Simulation summary

crystal	space group	system	theory	volume [Å³/atom]	experiment
InGaAl4P2As4	Cm, #8	-	PBEsol	22.7	-
HfPb2	P21/m	-	HSE06	25.0	-
ZnSnCl6	R-3	-	r2SCAN	23.2	-
InB3Sb2As2	Amm2, #38	-1.5% (001) biaxial strain	PBEsol	18.6	-
HfZrPt2Ga4	Amm2, #38	under an applied pressure of 16 GPa	HSE06	15.4	-
Hf3Ga	Pm-3n, #223	-	r2SCAN	20.0	-
Ca2AuSb	P4/mmm, #123	-	PET-OMat-S (machine-learned potential)	26.6	-
Mo (molybdenum)	R-3m, #166	-	r2SCAN	15.9	Mo (Im-3m): volume 15.59 Å³/atom (diffraction)